Computed values

Calculations on a neutral C vacancy defect (v_C) in C2BiO3 (C2/m) (36-atom simulation cell) with DSH yield a calculated largest E_g near the Fermi energy of 4.079 eV and a calculated gap between the highest occupied and lowest unoccupied levels of 4.079 eV. With HSE06, we obtain for Mn3SnN (Cmcm) (remark: doubtful: it relaxed to a cell whose proportions differ from the given one's by over 8%) a density of states within about 0.4 eV of the Fermi energy of 0.194 states/eV per atom, a degree of spin polarisation around E_F of 42.98 % and a maximum site-projected spin moment of 4.155 μ_B. As measured, Mn3SnN (Pm-3m) has an ordered moment of 2.5 μB (powder, for Mn, 250 K, neutron diffraction). With HSE06, we obtain for neutral antisite Al on the Ga sublattice (Al_Ga) (site 1 of 2) in In3Ga2Al3N8 (Cmm2) (32-atom simulation cell) a calculated largest E_g near the Fermi energy of 2.302 eV and a calculated gap between the highest occupied and lowest unoccupied levels of 2.302 eV. With HSE06, we obtain for the (001) facet of scheelite gadolinium vanadate (5.6 Å thick film) a maximum site-projected spin moment of 6.845 μ_B. Calculations on the (10-10) facet of wurtzite cadmium selenide (14.9 Å thick film) with HSE06@PBE yield an electron affinity of 4.46 eV. Experimentally, CdSe (wurtzite, P63mc) has an electron affinity of 4.95 eV (300 K). Calculations on the (100) surface of CsRbPdS2 (Imm2) (11.0 Å film) with HSE03 yield a calculated lowest direct band-gap energy E_dir of 1.120 eV. Calculations on Ba substituting for La in MgLaYAl (F-43m) (1 in 8) with MACE-MPA-0 (machine-learned potential) yield a ΔE_sub of 1.08 eV. Calculations on the (11-20) facet of TiPdGe (P63mc) (4.2 Å thick film) with r2SCAN yield a surface formation energy of 1.49 J/m2. With MACE-MPA-0 (machine-learned potential), we obtain for SrAlSiH (P3m1) an E_f of -0.47 eV per atom. With r2SCAN+D3(BJ), we obtain for neutral antisite Ti on the Pd sublattice (Ti_Pd) (site 3 of 3) in Ti2Pd3Te8Se2 (P3m1) (relative to the pure elements, supercell of 45 atoms) a formation energy E_f of -1.21 eV. Calculations on In2Se2S3 (C2/m) with SevenNet-l3i5+D3(BJ) (machine-learned potential) yield an average volume per atom of 25.1 Å³/atom. Calculations on the (110) surface of TaCu (P4/nmm) (7.9 Å film) with r2SCAN yield a density of states within about 0.2 eV of the Fermi energy of 0.825 states/eV per atom. With LDA, we obtain for Rb2KNaCu2As2 (Pm) (remark: doubtful: it includes the strain energy of another functional's geometry) an E_f of -0.30 eV per atom. With GW (G0W0@PBE), we obtain for Hg substituting for Zn (site 3 of 4) in Zn8S7Se (P-4m2) (12.5% Hg) a calculated largest E_g near the Fermi energy of 2.131 eV and a calculated gap between the highest occupied and lowest unoccupied levels of 2.131 eV. With HSE12s, we obtain for Ag6Al5 (Cm) a density of states within about 0.4 eV of the Fermi energy of 0.275 states/eV per atom. With vdW-DF-cx, we obtain for CoPt2 (I4/mmm) a magnetization M of 0.86 μ_B/atom.